SrGe2I6 [C2/m], -1% biaxial strain in the (001) plane by B3LYP -> calculated band gap 3.37 eV
BaZnSb2 [P4/nmm], +1.6% biaxial strain in the (001) plane by HSE12s (remark: doubtful) -> density of states within about 0.2 eV of the Fermi level 0.112 states/eV per atom
S [I4/mmm] by optB88-vdW -> volume 22.1 Å³/atom; vs experiment: S (Fddd): volume 25.52 Å³/atom (diffraction)
C$_{30}$H$_{12}$O$_4$ [P$\bar{1}$] by PBE0 -> calculated band gap 2.56 eV; vs experiment: C30H12O4 (P-1): optical gap 2.2 eV (film, UV-vis absorption onset)